According to SOGGA, Mg₃Hg₄Se₂Te₅ [#160] has an average volume per atom of 31.8 Å³/atom.
According to SevenNet-0 (machine-learned potential), InZnCsCl₆ [#149] has an average volume per atom of 32.6 Å³/atom.
At the DFT (PBEsol) level, Hf2NbGa [Cmcm] shows an average volume per atom of 18.4 Å³/atom.
At the PET-MAD-S 1.6 (machine-learned potential) level, RbI [R3m] shows an average volume per atom of 50.7 Å³/atom. As measured, RbI (Fm-3m) has a volume of 49.47 Å³/atom (diffraction).
According to MACE-MPA-0 (machine-learned potential), zinc tungsten oxide (ZnWO₄) [#88] has an average volume per atom of 11.8 Å³/atom. Experiment gives ZnWO4 (P2/c) a volume of 11.07 Å³/atom (293 K, diffraction).
At the PET-OMat-S (machine-learned potential) level, Zn₃Ni [#139] shows an average volume per atom of 13.1 Å³/atom.
At the DFT (PBEsol) level, PdCo₃Pt [#44] shows an average volume per atom of 12.4 Å³/atom.
At the DFT (r2SCAN) level, Ag3CuBr8 [R-3m] (at 4 GPa) shows an average volume per atom of 23.7 Å³/atom.
At the DFT (r2SCAN) level, Y₅Se₄S [#139] shows an average volume per atom of 23.4 Å³/atom.
At the r2SCAN+D3(BJ) level, C₁₃H₆S₁₂ [#2] (0.5 GPa) shows an average volume per atom of 14.4 Å³/atom. When C13H6S12 (P-1) at ambient pressure is measured, the volume is 15.35 Å³/atom (150 K, diffraction).
According to PET-MAD-S 1.6 (machine-learned potential), GeSnO4 [C2] (at 7.5 GPa) has an average volume per atom of 13.3 Å³/atom.
According to rVV10, C₇H₄Cl₂O [#4] (-3% (001) biaxial strain) has an average volume per atom of 11.9 Å³/atom. Experimentally, unstrained C7H4Cl2O (P21) has a volume of 12.56 Å³/atom (120 K, diffraction).
At the DFT (PBEsol) level, niobium diphosphide (NbP₂) [#12] (-2% (010) biaxial strain) shows an average volume per atom of 15.2 Å³/atom.
At the PET-MAD-S 1.6 (machine-learned potential) level, BaAs [#187] shows an average volume per atom of 36.0 Å³/atom.
According to MACE-MPA-0 (machine-learned potential), InSc2Ni [P4/mmm] has an average volume per atom of 19.2 Å³/atom.
According to DFT (LDA), Zn₃CdO₄ [#115] (-2.25% (001) biaxial strain) has an average volume per atom of 12.2 Å³/atom.
At the DFT (PBEsol) level, Cd₃Mg₃S₄Se₂ [#156] shows an average volume per atom of 24.8 Å³/atom.
According to DFT (r2SCAN), AgNaCs₂F₆ [#225] has an average volume per atom of 17.2 Å³/atom.
At the DFT (PBEsol) level, SrRh6Sn3P [P-6m2] shows an average volume per atom of 17.0 Å³/atom.
According to DFT (PBEsol), Cu₄Se₃ [#141] has an average volume per atom of 21.8 Å³/atom.
At the r2SCAN+D3(BJ) level, molybdenum diphosphide (MoP₂) [#36] (-1.5% uniaxial strain parallel to [100]) shows an average volume per atom of 14.4 Å³/atom.
According to SevenNet-0 (machine-learned potential), ZnCd₄S₄Se [#160] has an average volume per atom of 25.7 Å³/atom.
At the mBEEF level, InBPSb [#115] shows an average volume per atom of 20.7 Å³/atom.
At the DFT (r2SCAN) level, In2Cu3SnSb3 [Cm] (+3% uniaxial strain along [010]) shows an average volume per atom of 22.4 Å³/atom.